crystal	space group	system	method	remark	V/N [A^3/atom]	lab value
In4Cu	I4/mmm	-1.5% uniaxial strain along [100]	PBE	-	23.6	-
Mo3WS8	Pm	-	rev-vdW-DF2	-	18.4	-
Ni3Pd3FeMn	P2/m	-	PBEsol	-	12.5	-
TaNb3O8	Cmmm	-	SevenNet-0 (machine-learned potential)	-	12.2	-
AgIrMoTi	Pmm2	-	LDA	-	14.9	-
Al2YLaO6	P4/mmm	at 1.5 GPa	MACE-MPA-0+D3(BJ) (machine-learned potential)	-	10.4	-
fcc Co	-	-	PBEsol	-	10.5	volume 11.17 Å³/atom (diffraction)
TaHfC2	Cm	-1% biaxial strain in the (001) plane	PBE	-	11.6	-
gamma-Ge3N4	Fd-3m	+1.5% biaxial strain in the (001) plane	PBE+D3(BJ)	-	10.4	-
NbMoCSi	R3m	-3.6% biaxial strain in the (11-20) plane	PBEsol	-	13.0	-
TiO2(B)	-	-	LDA+U	-	11.9	TiO2 (P42/mnm): volume 10.39 Å³/atom (diffraction)
AuKS	Cmcm	-1.6% uniaxial strain along [001]	SevenNet-0 (machine-learned potential)	doubtful: it relaxed to a cell whose proportions differ from the given one's by over 8%	29.9	unstrained AuKS (Cmcm): volume 26.89 Å³/atom (diffraction)
shandite-type Pb2Ni3Se2	-	-1.5% biaxial strain in the (10-10) plane	PBE	-	19.6	unstrained Pb2Ni3Se2 (R-3m): volume 18.59 Å³/atom (diffraction)
CrNbF6	I4/mmm	+1.5% biaxial strain in the (001) plane	PBE	-	18.1	unstrained CrNbF6 (I4/mmm): volume 16.22 Å³/atom (293 K, diffraction)
NiMgB	P6222	-	PBE	-	11.3	-
Pt5La	P6/mmm	-	WC	-	18.4	volume 18.42 Å³/atom (diffraction)
Al7N4P3	R3m	-	PBEsol	-	14.1	-
R8 Ge	-	-	LDA	-	19.8	Ge (Fd-3m): volume 22.63 Å³/atom (diffraction)
V2ZrH4	I41/a	-	MACE-MPA-0 (machine-learned potential)	-	8.5	-
In2Cu3Ag	Amm2	-	PBEsol	-	15.6	-
Cd2SSe	P-4m2	-	PBE	-	27.9	-
SnGeO4	Cmmm	-1.2% uniaxial strain along [010]	r2SCAN	-	10.6	-
V2BiTaO10	Pm	-	MACE-MPA-0 (machine-learned potential)	-	14.4	-
GdS	Fm-3m	-	MACE-MPA-0 (machine-learned potential)	-	22.2	-